DFT results

Task: estimate the GGA-PBEsol result for Mg2ScGa3O8 in R-3m, No. 166.
Answer: atomic volume 10.8 Å³ per atom

Task: estimate the r²SCAN result for AuVO2 in R-3m, No. 166 (remark: doubtful: it includes the strain energy of another functional's geometry).
Answer: heat of formation -1.71 eV atom⁻¹

Task: estimate the HSE06@PBE result for ordered SnS1.75Se0.25 in Pm, No. 6 (+3% uniaxial deformation along [100]).
Answer: calculated bandgap 1.33 eV

Task: estimate the LAK result for NbTiMoN3 in Amm2, No. 38.
Answer: electronic DOS in a window of about ±0.2 eV centered on the Fermi energy 0.082 states/eV per atom

Q: What does PET-OMAD-S (machine-learned potential) give for TaGe in F-43m, No. 216?
A: The elastic tensor component C11 is 113.5 GPa, the elastic tensor component C12 is 93.81 GPa and the elastic tensor component C44 is -1.27 GPa.

Q: What does GGA-PBE give for elemental gallium-II in I-43d, No. 220 (-1.5% uniaxial deformation along [110])?
A: The calculated bandgap is 0.00 eV.
When unstrained Ga (Cmce) is measured, the band gap is 0 eV (a metal, no gap).

Q: What does LDA give for ZrSi2O6 in C222?
A: The conduction-band effective mass is 0.60 m₀.

Q: What does GGA-PBEsol give for Cu3Au-type PtNi3?
A: The K0 is 238 GPa.

Q: What does GGA-PBE give for MoMg in Pm-3m, No. 221 (remark: doubtful: the cell is unstable against strain in DFT)?
A: The elastic tensor component C11 is -26.41 GPa, the elastic tensor component C12 is 181.8 GPa and the elastic tensor component C44 is 77.58 GPa.

Q: What does GGA-PBE give for Be12Co in I4/mmm, No. 139?
A: The atomic volume is 8.0 Å³ per atom.

Q: What does LDA give for CrTiCN in P4/mmm, No. 123 (-3% uniaxial deformation along [100]) (remark: not the ground state; doubtful)?
A: The magnetization M is 0.29 Bohr magnetons per atom.

Task: estimate the PW91 result for Ni7AuIn4 in P-6m2, No. 187.
Answer: calculated bandgap 0.00 eV

Task: estimate the SevenNet-0 (machine-learned potential) result for thallium bismuth disulfide (TlBiS2) in P6_3/mmc, No. 194.
Answer: elastic tensor component C44 12.65 GPa, Voigt-Reuss-Hill Poisson ratio ν_VRH 0.331, speed of sound (longitudinal, polycrystalline) 2.750 km/s, isotropic aggregate VS 1.383 km/s and elastic-constant Debye temperature TD 152.2 K

Task: estimate the rev-vdW-DF2 result for Sc2Ge2Te5 in P-3m1, No. 164 (ε_biax = -1% in the (11-20) plane).
Answer: strain-induced change in total energy 1.532 meV/atom and ⟨σ∥⟩ (tension positive) -0.826 GPa

Task: estimate the GGA-PBE result for Y2BiSbO7 in Imma, No. 74.
Answer: heat of formation -2.32 eV atom⁻¹

Q: What does GGA-PBE give for Hf3Nb3C4 in P3m1, No. 156 (at 7.5 gigapascals)?
A: The electronic DOS in a window of about ±0.2 eV centered on the Fermi energy is 0.479 states/eV per atom.

Q: What does HSE06@PBE give for Mg4SSeTe2 in P-42m, No. 111 (ε_biax = +0.5% in the (001) plane)?
A: The calculated bandgap is 2.58 eV.

Q: What does PW91 give for La4Se3S2O2 in Amm2, No. 38?
A: The conduction-band effective mass is 0.39 m₀.

Task: estimate the GGA-PBEsol result for a nanosheet of silicon monophosphide (SiP) (biaxial strain ε∥ = -1%).
Answer: IP 5.70 eV

Q: What does GGA-PBEsol give for beta-Si3N4 in P63/m (+3% biaxial strain in the (11-20) plane, other dimensions held)?
A: The hole effective mass mh* harmonically averaged over directions is 1.008 m₀ and the ⟨σ∥⟩ (tension positive) is 15.60 GPa.

Q: What does vdW-DF-cx give for La2TiInO6 in P4/mmm, No. 123?
A: The DOS at EF is 0.527 states/eV per atom.

Q: What does LAK give for PdCoOS in R3m, No. 160 (+2% biaxial strain in (11-20), no Poisson relaxation) (remark: doubtful)?
A: The electronic DOS in a window of about ±0.2 eV centered on the Fermi energy is 0.198 states/eV per atom.

Task: estimate the PBEsol+D3(BJ) result for PbMgS2 in R-3m, No. 166.
Answer: atomic volume 20.7 Å³ per atom

Q: What does LDA give for ordered Ta0.5Nb0.5C in Pmm2, No. 25?
A: The electronic DOS in a window of about ±0.4 eV centered on the Fermi energy is 0.745 states/eV per atom.